Computed values

| Crystal | Symmetry | Case | Functional | V/N [Å³ per atom] | observed |
|---|---|---|---|---|---|
| beta-cristobalite SiO2 | I-42d, no. 122 | - | r2SCAN+D3(BJ) | 14.5 | SiO2 (P3121): volume = 12.58 Å³/atom (diffraction) |
| Ti2WNi | Fm-3m | +1% uniaxial strain along [001] | HSEsol+SOC | 14.2 | - |